First-principles data

Within PET-OMAD-S (machine-learned potential), trigonal AGS [#156] is found to have a K_0 of 81 GPa. As measured, AgGaS2 (I-42d) has a bulk modulus of 60 GPa (give or take 8, by high-pressure x-ray diffraction).

tetragonal LiMgPd₉W [#139] was studied in MACE-MPA-0 (machine-learned potential), where its K_0 equals 133 GPa.

SrMgLaIn [P4mm] was studied in SevenNet-0 (machine-learned potential), where its K_0 equals 33 GPa.

Within PET-MAD-S 1.6 (machine-learned potential), monoclinic AtCaHO [#12] is found to have a K_0 of 24 GPa.

Within SevenNet-0 (machine-learned potential), orthorhombic AlCoTi [#63] is found to have a K_0 of 162 GPa.

tetragonal Ag₂AlS₄Tl [#82] was studied in MACE-MPA-0+D3(BJ) (machine-learned potential), where its K_0 equals 57 GPa.

Within PBEsol, orthorhombic Co₂Si₂W [#69] is found to have a K_0 of 244 GPa.

Within PET-OMat-S+D3(BJ) (machine-learned potential), rhombohedral MgMnO₆PbZn [#146] is found to have a K_0 of 155 GPa.

Within MACE-MPA-0 (machine-learned potential), orthorhombic Cr₂MnO₈Te [#65] (remark: not the ground state) is found to have a K_0 of 189 GPa.

orthorhombic AsTaTe [#71] was studied in PBEsol, where its K_0 equals 112 GPa.

Within rVV10, Ta2W2Se7Te [Pm] is found to have a K_0 of 47 GPa.

rhombohedral CIrV₂ [#160] was studied in PBEsol, where its K_0 equals 296 GPa.